Within r2SCAN, ScMn7Co16Si8 in Fm-3m, No. 225 is found to have a highest magnetic moment on any atom of 3.16 μB, a saturation magnetisation μ_0M_s of 1.19 T, an absolute value of the spin polarization at EF of 100 % and an energetic preference for ferromagnetism over the lowest-lying alternative ordering of 46 meV per magnetic atom. BaIr2O5 in R-3m, No. 166 was studied in r2SCAN, where its highest magnetic moment on any atom equals 0.54 μB and its saturation magnetisation μ_0M_s equals 0.00 T. Within r2SCAN, ScCr2Co in P4mm, No. 99 is found to have a highest magnetic moment on any atom of 3.06 μB, a saturation magnetisation μ_0M_s of 0.00 T and an absolute value of the spin polarization at EF of 0.00 %. Within r2SCAN+U, V2SiO4 in Fd-3m, No. 227 is found to have a highest magnetic moment on any atom of 2.14 μB, a saturation magnetisation μ_0M_s of 0.00 T and an energetic preference for ferromagnetism over the lowest-lying alternative ordering of -350 meV per magnetic atom. KNiP2O7 in P21/c, No. 14 was studied in r2SCAN (remark: the magnetic order is undecided), where its highest magnetic moment on any atom equals 0.99 μB, its saturation magnetisation μ_0M_s equals 0.00 T and its energetic preference for ferromagnetism over the lowest-lying alternative ordering equals -1 meV per magnetic atom. AlTiSe3 in Cmc21 was studied in r2SCAN+rVV10 (remark: the magnetic order is undecided), where its highest magnetic moment on any atom equals 0.90 μB, its saturation magnetisation μ_0M_s equals 0.06 T, its absolute value of the spin polarization at EF equals 71 % and its energetic preference for ferromagnetism over the lowest-lying alternative ordering equals 0.0 meV per magnetic atom. Within r2SCAN+U, Ni3MoO6 in P-3m1, No. 164 is found to have a highest magnetic moment on any atom of 1.64 μB, a saturation magnetisation μ_0M_s of 0.00 T and an energetic preference for ferromagnetism over the lowest-lying alternative ordering of -85 meV per magnetic atom. Cs2V2Te2S in Cmmm, No. 65 was studied in r2SCAN+rVV10, where its highest magnetic moment on any atom equals 2.30 μB, its saturation magnetisation μ_0M_s equals 0.00 T and its energetic preference for ferromagnetism over the lowest-lying alternative ordering equals -171 meV per magnetic atom. Within r2SCAN, MnFeAl2 in I4/mmm, No. 139 is found to have a highest magnetic moment on any atom of 3.24 μB, a saturation magnetisation μ_0M_s of 0.00 T and an absolute value of the spin polarization at EF of 0.00 %. Experiment gives MnFeAl2 (alloy, Pm-3m) a saturation moment per atom of 0.44 μB (2 K, SQUID). Within r2SCAN, Co2Ni3In in P3m1, No. 156 (remark: the magnetic order is undecided) is found to have a highest magnetic moment on any atom of 2.15 μB, a saturation magnetisation μ_0M_s of 0.00 T, an absolute value of the spin polarization at EF of 0.00 % and an energetic preference for ferromagnetism over the lowest-lying alternative ordering of -1 meV per magnetic atom. Within SCAN, AcMnGa3 in Pm-3m, No. 221 is found to have a highest magnetic moment on any atom of 2.32 μB, a saturation magnetisation μ_0M_s of 0.00 T, an absolute value of the spin polarization at EF of 0.00 % and an energetic preference for ferromagnetism over the lowest-lying alternative ordering of -264 meV per magnetic atom. WMo2N6 in P1 was studied in r2SCAN, where its highest magnetic moment on any atom equals 0.54 μB, its saturation magnetisation μ_0M_s equals 0.00 T and its absolute value of the spin polarization at EF equals 0.00 %. Within r2SCAN, Fe2AlSi in P21, No. 4 is found to have a highest magnetic moment on any atom of 1.88 μB, a saturation magnetisation μ_0M_s of 0.80 T, an absolute value of the spin polarization at EF of 54 % and an energetic preference for ferromagnetism over the lowest-lying alternative ordering of 50 meV per magnetic atom. YCrMoN4 in P2/m, No. 10 was studied in r2SCAN (remark: the magnetic order is undecided), where its highest magnetic moment on any atom equals 1.95 μB, its saturation magnetisation μ_0M_s equals 0.35 T, its absolute value of the spin polarization at EF equals 65 % and its energetic preference for ferromagnetism over the lowest-lying alternative ordering equals 1 meV per magnetic atom. InTiF4 in P21/c, No. 14 was studied in r2SCAN+U (remark: the magnetic order is undecided), where its highest magnetic moment on any atom equals 0.68 μB, its saturation magnetisation μ_0M_s equals 0.12 T and its energetic preference for ferromagnetism over the lowest-lying alternative ordering equals -1 meV per magnetic atom. Within r2SCAN+U, SrFe4V2O12 in R-3 is found to have a highest magnetic moment on any atom of 3.90 μB, a saturation magnetisation μ_0M_s of 0.00 T and an energetic preference for ferromagnetism over the lowest-lying alternative ordering of -130 meV per magnetic atom.